{"compound": "trigonal Ni2CuAl3", "space_group": "P3m1, No. 156", "system": "in the unit cell of Ni2AgAl3", "method": "MACE-MPA-0 (machine-learned potential)", "G_VRH [GPa]": 31.32, "E_VRH [GPa]": 82.31, "second-order elastic constant C11 [GPa]": 99.41, "second-order elastic constant C12 [GPa]": 56.26, "second-order elastic constant C13 [GPa]": 46.29, "second-order elastic constant C33 [GPa]": 184.6}
{"compound": "Sc4CoRu3C8", "space_group": "I-42m", "method": "DFT-r2SCAN", "average volume per atom [Å3/atom]": 11.2}
{"compound": "Ga4NAs3", "space_group": "Cm", "system": "at 10 GPa", "method": "DFT-r2SCAN", "maximum first-shell bond length around arsenic [Å]": 2.457, "relative volume variation [%]": -9.022}
{"compound": "C4H6O2S2", "space_group": "P-1", "method": "HSE06+D3(BJ)", "computed VBM–CBM gap [eV]": 3.74}
{"compound": "cubic K2LiGaF6", "space_group": "Fm-3m, No. 225", "method": "PET-OMAD-S+D3(BJ) (machine-learned potential)", "average volume per atom [Å3/atom]": 12.1}
{"compound": "LiGaC", "space_group": "P63/mmc", "method": "DFT-PBEsol", "ε(0)": 129.4}
{"compound": "tetragonal KF5", "space_group": "I4_1/amd, No. 141", "method": "DFT-r2SCAN", "average volume per atom [Å3/atom]": 14.9}
{"compound": "rhombohedral LuNi4Ga2Al", "space_group": "R-3m, No. 166", "method": "SevenNet-0 (machine-learned potential)", "G_VRH [GPa]": 24.67, "E_VRH [GPa]": 68.94, "second-order elastic constant C11 [GPa]": 197.0, "second-order elastic constant C12 [GPa]": 119.5, "second-order elastic constant C13 [GPa]": 86.99, "second-order elastic constant C33 [GPa]": 107.2}
{"compound": "K3MoS4", "space_group": "I-43m", "method": "v2-sregTM", "density of states N(E) averaged over approximately EF ± 0.2 eV [states/eV per atom]": 0.466, "electron spin polarization in an energy window around EF [%]": 96.94, "highest spin magnetic moment among all atomic sites [μ_B]": 0.738}
{"compound": "rhombohedral Cs3K2AuP2", "space_group": "R-3m, No. 166", "method": "DFT-r2SCAN", "remark": "doubtful", "harmonic mean of the directional hole effective masses [m₀]": 1.097}
{"compound": "hexagonal Lu3NiGa2Zn3", "space_group": "P-62m, No. 189", "method": "DFT-PBEsol", "average volume per atom [Å3/atom]": 17.6}
{"compound": "tetragonal BaTi2SnO6", "space_group": "P4/mmm, No. 123", "method": "DFT-r2SCAN", "E_onset (α = 10 μm⁻¹) [eV]": 2.958, "reflectance R at λ = 589 nm [%]": 23.81, "589 nm refractive index": 2.906, "k (589 nm)": 0.017, "193 nm refractive index": 1.896, "k (193 nm)": 1.780}
{"compound": "trigonal Co6PtGe4", "space_group": "P3m1, No. 156", "system": "under biaxial strain of +3% in the (0001) plane", "method": "DFT-PBEsol", "computed VBM–CBM gap [eV]": 0.00}
{"compound": "Cs3NbO4", "space_group": "Imm2", "method": "LAK", "average electron effective mass [m₀]": 0.55}
{"compound": "monoclinic Sr2RuFeO6", "space_group": "C2/m, No. 12", "system": "-1% [100] uniaxial strain", "method": "DFT-HSE06", "average volume per atom [Å3/atom]": 12.0}
{"compound": "tetragonal Rb4NaInLi2Te4", "space_group": "I-42m, No. 121", "method": "DFT-HSE06", "formation energy per atom [eV atom⁻¹]": -0.97}
{"compound": "CrRh2Te4", "space_group": "C2/m", "method": "DFT-PBEsol", "average volume per atom [Å3/atom]": 21.7}
{"compound": "hexagonal YNi3B2", "space_group": "P6/mmm, No. 191", "method": "DFT-HSE06", "computed VBM–CBM gap [eV]": 0.00}
{"compound": "monoclinic C5H5BO4", "space_group": "P2_1/c, No. 14", "system": "under biaxial strain of -2.4% in the (001) plane", "method": "r²SCAN+D3(BJ)", "maximum first-shell bond length around boron [Å]": 1.363}
{"compound": "Au8Ag", "space_group": "I4/mmm", "system": "+1% uniaxial strain along [110]", "method": "DFT-r2SCAN", "remark": "doubtful: the k-mesh, or the interpolation on it, may be too coarse", "total energy per atom referenced to zero strain [meV per atom]": 0.745, "tension-positive uniaxial stress [GPa]": 1.354}
{"compound": "rhombohedral MnAgF6", "space_group": "R-3, No. 148", "system": "in the unit cell of ReAgF6", "method": "DFT (LDA)", "computed VBM–CBM gap [eV]": 0.00}
{"compound": "monoclinic C4H4O2", "space_group": "P2_1, No. 4", "system": "under biaxial strain of +3% in the (001) plane", "method": "evGW@r²SCAN", "computed VBM–CBM gap [eV]": 8.03}
{"compound": "monoclinic C7H5P", "space_group": "Pc, No. 7", "system": "at 1.5 gigapascals", "method": "rVV10", "remark": "doubtful: the cell isn't fully relaxed", "average volume per atom [Å3/atom]": 10.6}
{"compound": "orthorhombic silver dicyanamide", "space_group": "Cmcm, No. 63", "system": "-1% [001] uniaxial strain", "method": "DFT-HSE06", "computed VBM–CBM gap [eV]": 4.21}
{"compound": "orthorhombic Bi2TeO6", "space_group": "Aea2, No. 41", "method": "SCAN", "computed VBM–CBM gap [eV]": 1.87}
{"compound": "orthorhombic CoIrAg14", "space_group": "Cmmm, No. 65", "method": "DFT-r2SCAN", "density of states N(E) averaged over approximately EF ± 0.4 eV [states/eV per atom]": 0.326, "electron spin polarization in an energy window around EF [%]": -2.76, "highest spin magnetic moment among all atomic sites [μ_B]": 1.983}
{"compound": "monoclinic Zr2TiPd2Ni2As4", "space_group": "Pm, No. 6", "system": "under biaxial strain of -1.5% in the (001) plane", "method": "DFT-r2SCAN", "maximum first-shell bond length around nickel [Å]": 2.849, "lattice strain perpendicular to the (001) planes [%]": 1.249}
{"compound": "moganite (SiO2)", "space_group": "C2/c", "measured": "SiO2 (amorphous, fused silica): band gap = 9.0 eV (298 K)", "method": "DFT-HSE06", "computed VBM–CBM gap [eV]": 7.79}
{"compound": "C14H22Cl2Cu2N4O2", "space_group": "P-1", "measured": "volume = 9.98 Å³/atom (293 K, diffraction)", "method": "HSE06+D3(BJ)", "average volume per atom [Å3/atom]": 9.5}
{"compound": "tetragonal CoIn6", "space_group": "P4/mmm, No. 123", "system": "+1% [100] uniaxial strain", "method": "DFT-PBEsol", "average volume per atom [Å3/atom]": 22.7}
{"compound": "cubic Ti3Cu", "space_group": "Pm-3m, No. 221", "system": "under biaxial strain of +0.5% in the (110) plane", "method": "DFT-PBEsol", "remark": "doubtful", "lattice strain perpendicular to the (110) planes [%]": -0.745}
{"compound": "FePt2Zn", "space_group": "P4/mmm", "method": "DFT (LDA)", "formation energy per atom [eV atom⁻¹]": -0.36}